Task: estimate the DFT-PBEsol result for monoclinic ordered Ge0.5Sn0.5Se0.25S0.25Te0.5 (space group Pm, No. 6).
Answer: cell volume per atom 25.8 Å³/atom

Task: estimate the DFT-r2SCAN result for LaZnSi (space group Cmcm).
Answer: cell volume per atom 22.5 Å³/atom

Task: estimate the DFT-PBEsol result for monoclinic Mg-Zr-Co compound MgZr3Co4 (space group C2/m, No. 12).
Answer: cell volume per atom 15.0 Å³/atom

Q: What does HISS give for monoclinic Ba-Au compound Ba4Au3 (space group C2/m, No. 12)?
A: The cell volume per atom is 43.8 Å³/atom.

Task: estimate the PET-MAD-S 1.6 (machine-learned potential) result for tetragonal Sr2BaBN3 (space group P4/mmm, No. 123).
Answer: cell volume per atom 18.9 Å³/atom

Task: estimate the DFT-r2SCAN result for Mg4As2N (space group Fmmm).
Answer: cell volume per atom 16.7 Å³/atom

Q: What does MACE-MPA-0 (machine-learned potential) give for tetragonal Ca-Ru-Ni-Ga compound CaRuNiGa2 (space group I-4m2, No. 119)?
A: The cell volume per atom is 18.2 Å³/atom.

Q: What does rVV10 give for rhombohedral tantalum selenide (TaSe2) (space group R-3m, No. 166)?
A: The cell volume per atom is 23.2 Å³/atom.
When TaSe2 (P63/mmc) is measured, the volume is 21.58 Å³/atom (diffraction).

Q: What does DFT-r2SCAN give for Cd2MgS3 (space group Cc)?
A: The cell volume per atom is 24.4 Å³/atom.

Q: What does PET-OMat-S (machine-learned potential) give for tetragonal Cr-W-Mn-Rh compound CrWMn2Rh12 (space group I4/mmm, No. 139)?
A: The cell volume per atom is 13.9 Å³/atom.

Task: estimate the DFT-r2SCAN result for orthorhombic Ta-V-Pt-Ni compound TaVPt4Ni2 (space group C222, No. 21).
Answer: cell volume per atom 14.1 Å³/atom

Q: What does DFT-r2SCAN give for rhombohedral Ca4Pd3AuAl4Ge4 (space group R3m, No. 160)?
A: The cell volume per atom is 21.0 Å³/atom.

Task: estimate the GAM result for hexagonal Zr-Fe-Ga-Sn compound Zr6FeGaSn (space group P-6, No. 174).
Answer: cell volume per atom 20.8 Å³/atom

Q: What does PET-OMat-S (machine-learned potential) give for YHf2Rh3 (space group P4/mmm)?
A: The cell volume per atom is 18.5 Å³/atom.

Task: estimate the DFT-PBEsol result for hexagonal Ti4GaGeN2 (space group P-6m2, No. 187).
Answer: cell volume per atom 12.6 Å³/atom

Q: What does DFT-HSE06 give for LaPd2Zn2 (space group Fmmm)?
A: The cell volume per atom is 19.8 Å³/atom.

Task: estimate the DFT-PBEsol result for orthorhombic Ti-Ni-Cu-Al compound TiNi2CuAl2 (space group Amm2, No. 38).
Answer: cell volume per atom 12.5 Å³/atom

Task: estimate the PET-OMat-S+D3(BJ) (machine-learned potential) result for SbP (space group R3m).
Answer: cell volume per atom 22.3 Å³/atom

Q: What does DFT-HSE06 give for tetragonal aluminum molybdenum oxide (Al2MoO6) (space group P42/mnm, No. 136)?
A: The cell volume per atom is 9.5 Å³/atom.

Task: estimate the DFT-PBEsol result for rhombohedral Sc-Rh-Pd-Ag compound Sc4RhPd2Ag (space group R-3m, No. 166).
Answer: cell volume per atom 17.6 Å³/atom

Q: What does SevenNet-l3i5+D3(BJ) (machine-learned potential) give for orthorhombic ScOBr (space group Pmmn, No. 59)?
A: The cell volume per atom is 20.3 Å³/atom.
In the lab, it shows a volume of 20.36 Å³/atom (293 K, diffraction).

Q: What does WC give for monoclinic ordered Ag2Te0.5SeS1.5 (space group C2/m, No. 12)?
A: The cell volume per atom is 19.5 Å³/atom.

Task: estimate the DFT-PBEsol result for orthorhombic lithium oxide (LiO2) (space group Pbca, No. 61).
Answer: cell volume per atom 9.4 Å³/atom
Measurements on LiO2 (Fm-3m) find a volume of 8.59 Å³/atom (diffraction).

Task: estimate the DFT-r2SCAN result for BaAuSbTe3 (space group P21/m).
Answer: cell volume per atom 33.8 Å³/atom

Q: What does DFT-PBEsol give for tetragonal ordered MoGe0.5Si1.5 (space group P4mm, No. 99)?
A: The cell volume per atom is 13.7 Å³/atom.

Task: estimate the DFT-PBEsol result for Sc3Pd2Cu (space group P-3m1).
Answer: cell volume per atom 17.2 Å³/atom

Task: estimate the DFT-HSE06 result for NaSr4Ta3O12 (space group Im-3m).
Answer: cell volume per atom 13.4 Å³/atom

Q: What does DFT-PBEsol give for monoclinic tin lead mercury selenide (Sn4PbHgSe6) (space group C2/m, No. 12)?
A: The cell volume per atom is 26.1 Å³/atom.

Task: estimate the r2SCAN+D4+SOC result for MgLaCuZn (space group F-43m).
Answer: cell volume per atom 20.9 Å³/atom

Q: What does DFT-r2SCAN give for zinc-blende MgSe (space group F-43m)?
A: The cell volume per atom is 26.3 Å³/atom.

Q: What does DFT (LDA) give for orthorhombic sodium lithium telluride (NaLiTe) (space group Pnma, No. 62)?
A: The cell volume per atom is 22.8 Å³/atom.
Experiment gives it a volume of 25.07 Å³/atom (diffraction).

Q: What does DFT-r2SCAN give for tetragonal strontium gold oxide (Sr4Au2O) (space group I4/mmm, No. 139)?
A: The cell volume per atom is 28.6 Å³/atom.